Calculated properties

gamma-Ca2SiO4 (Pnma); r2SCAN+D3(BJ) (remark: without LO-TO splitting); top zone-centre optical mode: 943 cm⁻¹
ZnAsSe (P3̄m1); PET-MAD-S 1.6 (machine-learned potential) (remark: without LO-TO splitting); top zone-centre optical mode: 267 cm⁻¹
Ga₄P₃Sb (Amm2), on the lattice of In4P3Sb; PET-OMat-S+D3(BJ) (machine-learned potential) (remark: without LO-TO splitting); top zone-centre optical mode: 269 cm⁻¹
NaCl-type BaO, -1% biaxial strain in the (001) plane; PET-OMat-S (machine-learned potential) (remark: without LO-TO splitting); top zone-centre optical mode: 120 cm⁻¹ [measured: unstrained BaO (Fm-3m): highest zone-centre phonon = 146 cm⁻¹ (infrared TO mode)]
Lu2PdAg (P4/mmm), +0.5% uniaxial strain along [110]; r2SCAN (remark: without LO-TO splitting); top zone-centre optical mode: 127 cm⁻¹
B5N2As3 (Imm2); r2SCAN (remark: without LO-TO splitting); top zone-centre optical mode: 952 cm⁻¹
Cd4SbAsBr2 (I-4), on the lattice of Cd4SbAsI2; PET-OMat-S (machine-learned potential) (remark: without LO-TO splitting); top zone-centre optical mode: 204 cm⁻¹
Cr6AlGe (Pm-3); r2SCAN (remark: without LO-TO splitting); top zone-centre optical mode: 428 cm⁻¹
Ba₂Sr₃Pd (Immm), -0.8% biaxial strain in the (001) plane; PBEsol (remark: without LO-TO splitting); top zone-centre optical mode: 147 cm⁻¹
TaV₂C₂ (R3̄m); PBEsol (remark: without LO-TO splitting); top zone-centre optical mode: 654 cm⁻¹
Ni₅Pb (Cmmm), on the lattice of Ni5Ge; SevenNet-l3i5 (machine-learned potential) (remark: without LO-TO splitting); top zone-centre optical mode: 318 cm⁻¹
ZrO₂ (Pbca), on the lattice of SnO2; r2SCAN (remark: without LO-TO splitting); top zone-centre optical mode: 849 cm⁻¹ [measured: unstrained ZrO2 (monoclinic, P21/c): highest zone-centre phonon = 753 cm⁻¹ (powder, Raman spectroscopy)]
MgHgZnSe₃ (P3m1), -3% biaxial strain in the (11-20) plane, other dimensions held; HSE06 (remark: without LO-TO splitting); top zone-centre optical mode: 318 cm⁻¹
MgCd₂WO₆ (R3); PBEsol (remark: without LO-TO splitting); top zone-centre optical mode: 798 cm⁻¹
Mg₂Y₃Sc (P4/mmm), +3% uniaxial strain along [100], other dimensions held; r2SCAN (remark: without LO-TO splitting); top zone-centre optical mode: 215 cm⁻¹
ZrAlC₂ (P4/mmm); PET-OMat-S (machine-learned potential) (remark: without LO-TO splitting); top zone-centre optical mode: 659 cm⁻¹